HISS predicts that SrSnO3 (strontium stannate) [#148] has a calculated E_g (HISS) of 5.43 eV and a calculated difference between the lowest direct and fundamental band gaps (E_dir − E_g) in HISS of 0.33 eV. Experiment gives SrSnO3 (Pnma) a band gap of 3.9 eV (powder, 295 K, UV-Vis-NIR reflectance).
RPBE predicts that the (20-1) Zn2InSb5 surface [#8] has a surface energy γ of 0.12 J/m^2.
DFT-r2SCAN gives Ga4O2(BO4)(BO3) [Pmn21] a r2SCAN electronic dielectric constant of 3.09.
r2SCAN+rVV10 predicts that the (10-2) SrBiVO5 surface [#2] has a surface energy γ of 0.60 J/m^2.
DFT-r2SCAN predicts that Ga16Sn7TcO32 [#8] has a bulk elastic modulus of 61 GPa.
r2SCAN+rVV10 gives the (11-20) Lu2In surface [#194] a work function Φ of 3.57 eV.
DFT-HSE06 predicts that CaZrTi2O7 [#2] has a net magnetic moment μ of 0.00 μ_B/atom.
r2SCAN+rVV10 predicts that the (11-2) Ti4CoN2 surface [#12] has a work function Φ of 3.33 eV.